Mg3Ta6O11 (space group P-3m1); DFT-r2SCAN; net magnetization: 0.0 μ_B/atom
Bi2WO6 (space group Aea2); r²SCAN+U; net magnetization: 0.0 μ_B/atom
NaMnF5 (space group C2/c); r²SCAN+U; net magnetization: 0.0 μ_B/atom
Sr4NiTaO8 (space group Cmmm); r²SCAN+U (remark: the magnetic order is undecided); net magnetization: 0.1 μ_B/atom
LiMnGe (space group P2_1/m); DFT-r2SCAN; net magnetization: 0.0 μ_B/atom
AgIF6 (space group Fm-3m); DFT-HSE06; net magnetization: 0.0 μ_B/atom
D022 NbPd3; DFT-PBE; net magnetization: 0.0 μ_B/atom
SrEuCrNbO6 (space group F-43m); DFT-r2SCAN; net magnetization: 0.4 μ_B/atom
KMnCrS4 (space group P21/m); DFT-PBE; net magnetization: 0.4 μ_B/atom
RbSbS3 (space group P2_1); HSEsol; net magnetization: 0.0 μ_B/atom
Ce3Ru7Si6 (space group Cmmm); DFT-r2SCAN; net magnetization: 0.2 μ_B/atom
PtTcF8 (space group C2); DFT-r2SCAN; net magnetization: 0.0 μ_B/atom
MnSn3S4 (space group Pmn2_1); DFT-r2SCAN; net magnetization: 0.0 μ_B/atom
ScZrF6 (space group Fm-3m); DFT-PBE; net magnetization: 0.1 μ_B/atom
KFeS2 (space group C2/c); DFT-HSE06; net magnetization: 0.0 μ_B/atom
Rb2CrF6 (space group Fm-3m); r²SCAN+U (remark: the magnetic order is undecided); net magnetization: 0.2 μ_B/atom
Bi2Sn5Te6Se2 (space group P-3m1); r²SCAN+rVV10; net magnetization: 0.0 μ_B/atom
PbFCl-type BaIF; DFT-PBE; net magnetization: 0.0 μ_B/atom
Ag2MoO4 (space group Fd-3m); DFT-PBE; net magnetization: 0.0 μ_B/atom
CoV2O6 (space group P42/mnm); DFT-r2SCAN; net magnetization: 0.1 μ_B/atom; vs experiment: CoV2O6 (P-1): saturation moment per atom 0.3222 μB (powder, in a saturating field, 2 K, magnetisation isotherm)
LiLaTe2 (space group P3m1); DFT-PBE; net magnetization: 0.0 μ_B/atom
LiMgP (space group P-43m); LAK; net magnetization: 0.0 μ_B/atom
RbMn4AsS3 (space group Amm2); r²SCAN+rVV10; net magnetization: 0.0 μ_B/atom
BaV2O5F (space group P1); r²SCAN+U (remark: the magnetic order is undecided); net magnetization: 0.1 μ_B/atom